ZnWO4 (P2/c) by revPBE+D3 (remark: without LO-TO splitting) → highest-frequency Γ mode without LO–TO splitting 876 1/cm [experiment: highest zone-centre phonon 908 cm⁻¹ (wolframite, monoclinic, powder, 300 K, Raman scattering)]
CsBiGeS4 (P2_1/c) by BLYP → calculated direct gap Eg^dir 2.28 eV
YCrO4 (I41/amd) by PBE+D3 (remark: D3 may have made this false) → average volume per atom 14 A^3/atom [experiment: volume 13.17 Å³/atom (diffraction)]
TlTiO(PO4) (Pna21) by r²SCAN, corrected for spin-orbit coupling → ΔHf -2.5 eV atom⁻¹
orthorhombic LaFeO3 (Pnma) by PBE+U → average volume per atom 13 A^3/atom [experiment: volume 12.14 Å³/atom (275 K, diffraction)]
tetragonal thallium monosulfide (I4/mcm), cell and ions relaxed in r2SCAN+rVV10 by r²SCANh → calculated energy band gap 1.1 eV [experiment: band gap 0.9 eV]
zinc blende silicon carbide by SCAN → bulk modulus B0 226 GPa [experiment: bulk modulus 224 GPa (β (cubic))]
β-MgMoO4 (C2/m) by DFT (r2SCAN) → a 10.302 Å, b-axis lattice constant 9.285 Å, lattice constant c 7.049 Å, lattice parameter β 107.15 °
scheelite-type lead molybdate by DFT (PBE) → G (polycrystalline average) 22.7 GPa, isotropic modulus of elasticity E 60.9 GPa, ν_iso 0.344, elastic constant C11 98.0 GPa, elastic constant C12 58.6 GPa, elastic constant C13 48.1 GPa [experiment: shear modulus 25.05 GPa (298 K, Hill average from single-crystal elastic constants, ultrasonic pulse), Young's modulus 66 GPa, Poisson's ratio 0.35, C11 108 GPa (experiment of Gabrielyan 1975), C12 68.3 GPa (single crystal), C13 52 GPa (single crystal)]
CaC2-type LuC2 (I4/mmm) by HSEsol → ΔHf -0.2 eV atom⁻¹ [experiment: formation enthalpy -117 kJ/mol (298 K)]
BaSm2Ti4O12 (Pm) by PBE+D3 → average volume per atom 12 A^3/atom
Ba2BiInS5 (Cmc2_1), cell and ions relaxed in r2SCAN+rVV10 by QSGW → calculated energy band gap 3.0 eV [experiment: band gap 1.55 eV]
rubidium carbonate (P2_1/c) by hybrid DFT (HSE06) → calculated direct gap Eg^dir 4.96 eV
beta-lithium gallate by RPBE → ΔHf -1.9 eV atom⁻¹
Mg7Si4O14(OH)2 (C2) by r²SCAN+D4 → G (polycrystalline average) 98.4 GPa, isotropic modulus of elasticity E 242 GPa, ν_iso 0.230
β-brass (CuZn) (Pm-3m) by RPBE → average volume per atom 14 A^3/atom [experiment: volume 12.77 Å³/atom (diffraction)]
russellite bismuth tungstate, geometry optimized with r2SCAN by HISS → calculated energy band gap 3.9 eV
Eu2O2(SO4) (C2/c) by BEEF-vdW → average volume per atom 13 A^3/atom [experiment: volume 12.36 Å³/atom (diffraction)]
pyrite-type platinum diarsenide by r²SCAN+D4 → average volume per atom 18 A^3/atom [experiment: volume 17.71 Å³/atom (diffraction)]
NaCeP2Se6 (P21/c) by vdW-DF-cx → ΔHf -0.7 eV atom⁻¹
6H-B phase of Ba3NiSb2O9 by revPBE+D3 → calculated energy band gap 0.3 eV
MgCu2-type NdPt2 by DFT (r2SCAN) → ΔHf -1.1 eV atom⁻¹ [experiment: formation enthalpy -293.8 kJ/mol (powder, direct synthesis calorimetry)]
cubic boron phosphide by rVV10 → Γ-point TO mode frequency 792 1/cm [experiment: zone-centre TO phonon 800 cm⁻¹ (zincblende, Raman)]
manganese phosphorus trisulfide (C2/m) by hybrid DFT (HSE06) → calculated direct gap Eg^dir 3.21 eV [experiment: band gap 3.0 eV]
hexagonal tungsten carbide by vdW-DF3-opt2 → G (polycrystalline average) 287 GPa, isotropic modulus of elasticity E 694 GPa, ν_iso 0.209, elastic constant C11 715 GPa, elastic constant C12 239 GPa, elastic constant C13 179 GPa [experiment: shear modulus 270 GPa (298 K), Young's modulus 690 GPa (297 K, approximate), Poisson's ratio 0.21 (ceramic), C11 720 GPa (single crystal), C12 254 GPa (single crystal), C13 267 GPa (single crystal)]
rock-salt RbCl (Fm-3m) by vdW-DF3-opt2 → bulk modulus B0 18 GPa [experiment: bulk modulus 16.3 GPa (rock salt, 298 K, adiabatic, from single-crystal elastic constants, ultrasonic pulse)]
omeiite (OsAs2) (Pnnm) by vdW-DF2 → calculated direct gap Eg^dir 0.56 eV
AlB2-type terbium diboride by AM05 → a 3.272 Å, lattice constant c 3.860 Å [experiment: a = 3.296, c = 3.889 Å (diffraction)]
NbF5 (C2/m) by r²SCAN-L → ΔHf -3.2 eV atom⁻¹ [experiment: formation enthalpy -1814 kJ/mol (MoF5 type)]
FeSb2O4 (P4_2/mbc) by r²SCAN, corrected for spin-orbit coupling → ΔHf -1.4 eV atom⁻¹
ZrS3 (P21/m) by HSE06+D3 → a 5.053 Å, b-axis lattice constant 3.589 Å, lattice constant c 8.788 Å, lattice parameter β 97.11 ° [experiment: a = 5.12, b = 3.62, c = 8.98 Å (powder X-ray diffraction, on the paper's own axes)]
Ba2BiFeS5 (Pnma) by DFT (r2SCAN) → P-wave velocity 3.49 km s⁻¹